Calculated properties

Formula, Symmetry, Functional, Remark, Result, experiment
Hf3TaC4, R-3m, DFT (r2SCAN), -, shear modulus 212 GPa; E-modulus 504 GPa, -
scheelite-type BiAsO₄, -, r2SCAN+rVV10, -, shear modulus 46 GPa; E-modulus 125 GPa, -
Ti₄Ni₂As₃, P2₁/m, r2SCAN+rVV10, -, bulk elastic modulus 168 GPa, -
Ba3ZnON2, P4/mmm, DFT (r2SCAN), -, theoretical density 5.51 g cm⁻³; energy relative to competing phases 9 meV per atom, -
defect chalcopyrite CdAl2Te4, I-4, "r2SCAN with independent particles and HSE06's gap, where absorption reaches 1 per μm", "by direct transitions alone, 0.25 eV above the indirect gap", photon energy at α = 1 × 10⁴ cm⁻¹ 2.72 eV, -
scheelite-type CaMoO4, I41/a, DFT (r2SCAN), -, smallest direct gap of the r2SCAN band structure underlying the model 3.78 eV, "band gap 4.76 eV (single crystal, optical absorption edge)"
ZrTiCo, Imma, DFT (r2SCAN), -, theoretical band-gap energy 0.00 eV, -
orthorhombic YP₅O₁₄, -, Boltzmann equation in r2SCAN, -, "Wigner coherence term as a fraction of the total lattice thermal conductivity at 300 K (r2SCAN, Boltzmann transport) 26.87 %; mean relative phonon linewidth at 300 K (r2SCAN) 2.2 %", -